Computed values

According to HSE06, Mg-site Lu (LuMg) (2-fold site) in MgB7 (magnesium heptaboride) [C2/m, monoclinic] (1/8 substitution) has a calculated largest eigenvalue gap in the neighborhood of the Fermi level of 1.748 eV and a calculated E_LUMO − E_HOMO of 0.000 eV. Experimentally, undoped MgB7 (Imma) has a band gap of 1.9 eV (single crystal, UV-vis spectroscopy).
According to HSE06, In2AgNaTe4 [I-4, tetragonal] has a calculated largest eigenvalue gap in the neighborhood of the Fermi level of 1.431 eV and a calculated E_LUMO − E_HOMO of 1.431 eV.
According to PBEsol+SOC, KAgF4 (potassium tetrafluoroargentate) [I4/mcm, tetragonal] (remark: doubtful) has a calculated largest eigenvalue gap in the neighborhood of the Fermi level of 3.763 eV.
At the HSE06 level, GaHg2CuTe4 [I-42m, tetragonal] shows a calculated largest eigenvalue gap in the neighborhood of the Fermi level of 0.550 eV and a calculated E_LUMO − E_HOMO of 0.550 eV.
At the PBE0 level, MnZn2PN4 [Fmm2, orthorhombic] (remark: doubtful) shows a calculated largest eigenvalue gap in the neighborhood of the Fermi level of 1.910 eV.
According to HSE06, Se-site Cl (ClSe) (site 2 of 4) in Pb7Se4Te3 [Cm, monoclinic] (1/12 substitution) has a calculated largest eigenvalue gap in the neighborhood of the Fermi level of 0.777 eV and a calculated E_LUMO − E_HOMO of 0.000 eV.
According to M05-2X, Sn substituting for Sb in Sr2SbBr [R-3m] (1 in 7) (remark: doubtful) has a calculated largest eigenvalue gap in the neighborhood of the Fermi level of 2.707 eV and a calculated E_LUMO − E_HOMO of 2.707 eV.
According to HSE06, Ti-site Sb (SbTi) in tetragonal strontium titanium trioxide (1/8 substitution) has a calculated largest eigenvalue gap in the neighborhood of the Fermi level of 3.488 eV and a calculated E_LUMO − E_HOMO of 0.000 eV. In the lab, undoped SrTiO3 (perovskite, I4/mcm) shows a band gap of 3.26 eV (single crystal, 3 K, optical absorption).